Simulation summary

Formula  Symmetry  System  Theory  Remark  Result  observed
ZnPt$_{2}$CaSi  No. 129  -  PET-OMat-S (machine-learned potential)  -  lowest zone-center optical phonon frequency (negative if imaginary) 51.01 cm-1  -
IrMn$_{2}$O$_{4}$  No. 74  Imma-type order, 46% pairs of dissimilar atoms  DFT-PBEsol  not the ground state  maximum local spin moment 4.120 μ_B; configurational energy (Cmmm ordering taken as zero) 70.61 meV per atom  -
Nb$_{3}$ZrO$_{6}$  No. 148  -  DFT (r2SCAN)  -  harmonic average of the effective mass of holes over crystal directions 2.693 mₑ  -
Ga$_{8}$CoLa$_{2}$  No. 123  +2% [100] uniaxial strain  DFT (LDA)  -  calculated bandgap 0.00 eV  -
MgSnC2N4  R-3m  -  evGW0@r2SCAN  -  calculated bandgap 3.19 eV  -
IrSr$_{3}$C$_{3}$P$_{2}$N  No. 6  -  DFT-PBEsol  doubtful: the gap is so narrow that the bands may be inverted  average electron effective mass 2.10 mₑ  -
C$_{2}$H$_{6}$Br$_{2}$SSe  No. 14  at a pressure of 0.5 GPa  GW (G₀W₀@r2SCAN)  -  calculated bandgap 4.16 eV  -
Sn$_{2}$Hf$_{6}$As  No. 189  -  r2SCAN+SOC  -  formation enthalpy -0.58 eV atom⁻¹  -
UBi2  P4/nmm  -  rVV10  not the ground state  volume 31.4 Å3/atom  volume 29.33 Å³/atom (diffraction)
AuAg$_{3}$Sb$_{4}$Te$_{4}$  No. 2  P$\bar{1}$-type order, 50% pairs of dissimilar atoms  HSE12s  -  calculated bandgap 0.00 eV  -
TiCo4Ni  F-43m  -  MACE-MPA-0 (machine-learned potential)  -  volume 12.0 Å3/atom  -
SnCu$_{2}$Mn  No. 139  -  OFR2  not the ground state  total magnetic moment per atom 0.00 Bohr magnetons per atom  SnCu2Mn (Heusler, Fm-3m): saturation moment per atom 1.03 μB (0 K)